Computed values

LAK predicts that MgNi5Sn (P4/mmm) (on the lattice of MgPd5Sn) has a density of electronic states g(E) within roughly 0.2 eV on either side of the Fermi level of 0.808 states/eV per atom, a DOS spin polarization near EF of -59.98 % and a highest spin magnetic moment among all atomic sites of 0.744 μB.

PBEsol predicts that Be2HgSe3 (Cc, no. 9) has a calculated E_gap of 1.61 eV.

r2SCAN gives an atomically thin sheet of cupric chloride a calculated E_gap of 0.00 eV.

HSEsol predicts that InTe2 (P-3m1, no. 164) has a calculated E_gap of 0.00 eV.

r2SCAN gives Hf5ZrRh4 (P4/mmm) a density of electronic states g(E) within roughly 0.2 eV on either side of the Fermi level of 0.725 states/eV per atom.

r2SCAN gives Tl2ZnF4 (I4/mmm) (+2% biaxial strain in the (001) plane, other dimensions held) an energy at which optical absorption first reaches 10 per micrometre of 4.413 eV, a reflectance at 589 nm of 9.641 %, a 589 nm refractive index of 1.901, an extinction coefficient at 589 nm of 0.000, a 193 nm refractive index of 1.911 and an extinction coefficient at 193 nm of 0.749.

r2SCAN+rVV10 gives V2TiS4Se2 (P3m1, no. 156) (cell parameters taken from V2CrS4Se2) a total magnetic moment per atom of 0.22 μB per atom.

GAM gives MnFe2PtCo2 (Cmmm, no. 65) (remark: doubtful: the cells may differ in a second way, such as a distortion that only some of them made, so their differences needn't come from the stated change) a density of electronic states g(E) within roughly 0.2 eV on either side of the Fermi level of 0.540 states/eV per atom, a DOS spin polarization near EF of -45.42 % and a highest spin magnetic moment among all atomic sites of 3.647 μB.

PET-OMat-S (machine-learned potential) predicts that VIrGe (P-42m, no. 111) (remark: without LO-TO splitting) has a highest Γ-point phonon frequency of 334 cm⁻¹.

Experiment gives unstrained BaGe4O9 (P3) a volume of 13.17 Å³/atom (diffraction). rigid-ion Morse (force field) predicts that BaGe4O9 (P321) (-1.6% biaxial strain in the (11-20) plane) (remark: doubtful: the cell isn't fully relaxed) has a cell volume per atom of 13.8 A^3/atom.

r2SCAN+D3(BJ) gives TiNbZrS3Se3 (R3, no. 146) a cell volume per atom of 21.6 A^3/atom.

r2SCAN predicts that BaSrCrNbO6 (F-43m, no. 216) (opposite spins on successive (001) layers) (remark: doubtful) has a calculated E_gap of 1.79 eV.

HSE06+D3(BJ) gives Sn2HfSe5S (Cm, no. 8) (cell parameters taken from Sn2PtSe5S) a calculated E_gap of 0.84 eV.

MACE-MPA-0 (machine-learned potential) predicts that Y3CoTe (P2_1/m, no. 11) has a bulk modulus B0 of 57 GPa.

PBEsol predicts that Aurivillius-phase barium bismuth tantalate (I4/mmm, no. 139) has a median of the optical transition energies of 6.143 eV.

r2SCAN gives Cd2Sn2HgTe5 (P-1, no. 2) (P-1-ordered, unlike-pair fraction 44%) a density of electronic states g(E) within roughly 0.4 eV on either side of the Fermi level of 0.250 states/eV per atom and an energy relative to the C2/m ordering of -0.664 meV per atom.

PBEsol+DMFT predicts that AgCoS2 (P6_3/mmc, no. 194) (cell parameters taken from AgMnS2) has a highest long-lived on-site d-electron moment in the paramagnetic (PM) phase of 0.047 μB and an instantaneous d-shell moment (maximum over sites) of 1.262 μB.

r2SCAN gives Ti3CoS6 (R-3) a density of electronic states g(E) within roughly 0.2 eV on either side of the Fermi level of 0.529 states/eV per atom.

PBEsol gives UFe2Si2 (I4/mmm, no. 139) (biaxial ε∥ = +2.25%, (001) plane) a cell volume per atom of 14.4 A^3/atom.

r2SCAN predicts that MgCrMn2B4 (Pmmm, no. 47) has a density of electronic states g(E) within roughly 0.2 eV on either side of the Fermi level of 0.337 states/eV per atom.

r2SCAN+SOC predicts that Ba5Sr3Ca2Zn2 (I4mm) (I4mm order with 47% unlike pairs) has a density of electronic states g(E) within roughly 0.4 eV on either side of the Fermi level of 1.147 states/eV per atom.

Experiment gives unstrained CuGaSe2 (I-42d) a volume of 21.76 Å³/atom (293 K, diffraction). SevenNet-0 (machine-learned potential) gives chalcopyrite copper gallium selenide (biaxial ε∥ = -0.8%, (110) plane) a cell volume per atom of 22.4 A^3/atom.

PET-MAD-S 1.6 (machine-learned potential) gives HfPtGe (P6_3mc, no. 186) (remark: without LO-TO splitting) a highest Γ-point phonon frequency of 215 cm⁻¹.

PBEsol predicts that manganese tetraboride (Pnnm, no. 58) ([100] axis strained uniaxially by +1.5%) has a reflectance at 589 nm of 41.19 %, a 589 nm refractive index of 4.258, an extinction coefficient at 589 nm of 1.148, a 193 nm refractive index of 2.172 and an extinction coefficient at 193 nm of 1.814.